Sc2BiO [P4/nmm] / r²SCAN+rVV10, harmonic / lowest optical phonon at Γ (negative if imaginary) by r2SCAN: 55 cm⁻¹ / highest phonon at Γ without the LO shift by r2SCAN: 429 cm⁻¹ / lowest phonon among the waves that double the cell (negative if imaginary) by r2SCAN: 32 cm⁻¹ / most imaginary phonon (negative, or 0 if there is none) by r2SCAN: 0 cm⁻¹ / top of the phonon spectrum by r2SCAN: 430 cm⁻¹ / mean phonon frequency by r2SCAN: 220 cm⁻¹
hexagonal CaRh2Si [P63/mmc, No. 194] / r²SCAN, harmonic / lowest optical phonon at Γ (negative if imaginary) by r2SCAN: 43 cm⁻¹ / highest phonon at Γ without the LO shift by r2SCAN: 448 cm⁻¹ / lowest phonon among the waves that double the cell (negative if imaginary) by r2SCAN: 28 cm⁻¹ / most imaginary phonon (negative, or 0 if there is none) by r2SCAN: 0 cm⁻¹ / top of the phonon spectrum by r2SCAN: 448 cm⁻¹ / mean phonon frequency by r2SCAN: 188 cm⁻¹
YTaGe [P4/nmm] / r²SCAN+rVV10, harmonic / lowest optical phonon at Γ (negative if imaginary) by r2SCAN: 118 cm⁻¹ / highest phonon at Γ without the LO shift by r2SCAN: 220 cm⁻¹ / lowest phonon among the waves that double the cell (negative if imaginary) by r2SCAN: 46 cm⁻¹ / most imaginary phonon (negative, or 0 if there is none) by r2SCAN: 0 cm⁻¹ / top of the phonon spectrum by r2SCAN: 224 cm⁻¹ / mean phonon frequency by r2SCAN: 158 cm⁻¹
Sc3SeS2 [Immm] / r²SCAN+rVV10, harmonic / lowest optical phonon at Γ (negative if imaginary) by r2SCAN: 68 cm⁻¹ / highest phonon at Γ without the LO shift by r2SCAN: 333 cm⁻¹ / lowest phonon among the waves that double the cell (negative if imaginary) by r2SCAN: -49 cm⁻¹ / most imaginary phonon (negative, or 0 if there is none) by r2SCAN: -49 cm⁻¹ / top of the phonon spectrum by r2SCAN: 334 cm⁻¹
monoclinic SbSe4Te [P2/m, No. 10] / r²SCAN+rVV10, harmonic / lowest optical phonon at Γ (negative if imaginary) by r2SCAN: 51 cm⁻¹ / highest phonon at Γ without the LO shift by r2SCAN: 237 cm⁻¹ / lowest phonon among the waves that double the cell (negative if imaginary) by r2SCAN: 19 cm⁻¹ / most imaginary phonon (negative, or 0 if there is none) by r2SCAN: 0 cm⁻¹ / top of the phonon spectrum by r2SCAN: 239 cm⁻¹ / mean phonon frequency by r2SCAN: 112 cm⁻¹
monoclinic AsF6NO2 [C2/m, No. 12] / r²SCAN+rVV10, harmonic / lowest optical phonon at Γ (negative if imaginary) by r2SCAN: -10 cm⁻¹ / highest phonon at Γ without the LO shift by r2SCAN: 2446 cm⁻¹ / lowest phonon among the waves that double the cell (negative if imaginary) by r2SCAN: -19 cm⁻¹ / top of the phonon spectrum by r2SCAN: 2465 cm⁻¹
orthorhombic SbSe [Cmce, No. 64] / r²SCAN+D4, harmonic / lowest optical phonon at Γ (negative if imaginary) by r2SCAN: 19 cm⁻¹ / highest phonon at Γ without the LO shift by r2SCAN: 222 cm⁻¹ / lowest phonon among the waves that double the cell (negative if imaginary) by r2SCAN: 10 cm⁻¹ / most imaginary phonon (negative, or 0 if there is none) by r2SCAN: 0 cm⁻¹ / top of the phonon spectrum by r2SCAN: 235 cm⁻¹ / mean phonon frequency by r2SCAN: 115 cm⁻¹
TiRe [Pm-3m] / r²SCAN, harmonic / lowest optical phonon at Γ (negative if imaginary) by r2SCAN: 276 cm⁻¹ / highest phonon at Γ without the LO shift by r2SCAN: 276 cm⁻¹ / lowest phonon among the waves that double the cell (negative if imaginary) by r2SCAN: 117 cm⁻¹ / most imaginary phonon (negative, or 0 if there is none) by r2SCAN: 0 cm⁻¹ / top of the phonon spectrum by r2SCAN: 335 cm⁻¹ / mean phonon frequency by r2SCAN: 200 cm⁻¹
Ti2CN [R-3m] / r²SCAN, harmonic / lowest optical phonon at Γ (negative if imaginary) by r2SCAN: 222 cm⁻¹ / highest phonon at Γ without the LO shift by r2SCAN: 715 cm⁻¹ / lowest phonon among the waves that double the cell (negative if imaginary) by r2SCAN: 156 cm⁻¹ / most imaginary phonon (negative, or 0 if there is none) by r2SCAN: 0 cm⁻¹ / top of the phonon spectrum by r2SCAN: 717 cm⁻¹ / mean phonon frequency by r2SCAN: 423 cm⁻¹
rhombohedral Ba9O24Sc2Si6 [R-3, No. 148] / r²SCAN, harmonic / lowest optical phonon at Γ (negative if imaginary) by r2SCAN: 50 cm⁻¹ / highest phonon at Γ without the LO shift by r2SCAN: 1007 cm⁻¹ / lowest phonon among the waves that double the cell (negative if imaginary) by r2SCAN: 34 cm⁻¹ / most imaginary phonon (negative, or 0 if there is none) by r2SCAN: 0 cm⁻¹ / top of the phonon spectrum by r2SCAN: 1062 cm⁻¹ / mean phonon frequency by r2SCAN: 374 cm⁻¹
hexagonal Ni2Sn [P63/mmc, No. 194] / r²SCAN, harmonic / lowest optical phonon at Γ (negative if imaginary) by r2SCAN: 53 cm⁻¹ / highest phonon at Γ without the LO shift by r2SCAN: 259 cm⁻¹ / lowest phonon among the waves that double the cell (negative if imaginary) by r2SCAN: 35 cm⁻¹ / most imaginary phonon (negative, or 0 if there is none) by r2SCAN: 0 cm⁻¹ / top of the phonon spectrum by r2SCAN: 273 cm⁻¹ / mean phonon frequency by r2SCAN: 151 cm⁻¹
KAu2Cd3 [P6/mmm] / r²SCAN, harmonic / lowest optical phonon at Γ (negative if imaginary) by r2SCAN: 47 cm⁻¹ / highest phonon at Γ without the LO shift by r2SCAN: 156 cm⁻¹ / lowest phonon among the waves that double the cell (negative if imaginary) by r2SCAN: 9 cm⁻¹ / most imaginary phonon (negative, or 0 if there is none) by r2SCAN: 0 cm⁻¹ / top of the phonon spectrum by r2SCAN: 175 cm⁻¹ / mean phonon frequency by r2SCAN: 86 cm⁻¹
tetragonal PbSnTe2 [P4/mmm, No. 123] / r²SCAN, harmonic / lowest optical phonon at Γ (negative if imaginary) by r2SCAN: -53 cm⁻¹ / highest phonon at Γ without the LO shift by r2SCAN: 77 cm⁻¹ / lowest phonon among the waves that double the cell (negative if imaginary) by r2SCAN: -38 cm⁻¹ / most imaginary phonon (negative, or 0 if there is none) by r2SCAN: -53 cm⁻¹ / top of the phonon spectrum by r2SCAN: 119 cm⁻¹; vs measured: Pb0.5Sn0.5Te (alloy, cubic rocksalt, Fm-3m): highest zone-centre phonon 29.04 cm⁻¹ (5 K, inelastic neutron scattering)
tetragonal MoNZr [P4/nmm, No. 129] / r²SCAN, harmonic / lowest optical phonon at Γ (negative if imaginary) by r2SCAN: 138 cm⁻¹ / highest phonon at Γ without the LO shift by r2SCAN: 554 cm⁻¹ / lowest phonon among the waves that double the cell (negative if imaginary) by r2SCAN: 77 cm⁻¹ / most imaginary phonon (negative, or 0 if there is none) by r2SCAN: 0 cm⁻¹ / top of the phonon spectrum by r2SCAN: 560 cm⁻¹ / mean phonon frequency by r2SCAN: 297 cm⁻¹
Ta2CoB2 [P4/mbm] / r²SCAN, harmonic / lowest optical phonon at Γ (negative if imaginary) by r2SCAN: 125 cm⁻¹ / highest phonon at Γ without the LO shift by r2SCAN: 758 cm⁻¹ / lowest phonon among the waves that double the cell (negative if imaginary) by r2SCAN: 90 cm⁻¹ / most imaginary phonon (negative, or 0 if there is none) by r2SCAN: 0 cm⁻¹ / top of the phonon spectrum by r2SCAN: 758 cm⁻¹ / mean phonon frequency by r2SCAN: 339 cm⁻¹
monoclinic C3Ti2V2 [C2/m, No. 12] / r²SCAN, harmonic / lowest optical phonon at Γ (negative if imaginary) by r2SCAN: 228 cm⁻¹ / highest phonon at Γ without the LO shift by r2SCAN: 733 cm⁻¹ / lowest phonon among the waves that double the cell (negative if imaginary) by r2SCAN: 125 cm⁻¹ / most imaginary phonon (negative, or 0 if there is none) by r2SCAN: 0 cm⁻¹ / top of the phonon spectrum by r2SCAN: 739 cm⁻¹ / mean phonon frequency by r2SCAN: 437 cm⁻¹